Simulation summary

Task: estimate the r2SCAN result for BiInAuPt (P3m1, trigonal).
Answer: volume 22.7 Å³ per atom

Task: estimate the r2SCAN result for Zr₂₁Al₇Zn₂N₃₃ (Cm, monoclinic).
Answer: volume 12.2 Å³ per atom

Task: estimate the r2SCAN result for TiMgN₂ (R3̄m, rhombohedral).
Answer: volume 9.8 Å³ per atom

Task: estimate the r2SCAN result for NiAs-type SnIr.
Answer: volume 19.4 Å³ per atom
Experiment gives it a volume of 19.05 Å³/atom (diffraction).

Q: What does vdW-DF-cx give for tantalum monocarbide (P6₃/mmc, hexagonal)?
A: The volume is 11.1 Å³ per atom.
In experiments on TaC (Fm-3m), the volume is 11.04 Å³/atom (diffraction).

Q: What does r2SCAN give for Ta6B5S6 (P31m)?
A: The volume is 15.3 Å³ per atom.

Task: estimate the r2SCAN+D4 result for ThTe₅ (Cmcm, orthorhombic).
Answer: volume 39.1 Å³ per atom

Task: estimate the r2SCAN result for CuLaAs₂ (P4/nmm, tetragonal).
Answer: volume 20.9 Å³ per atom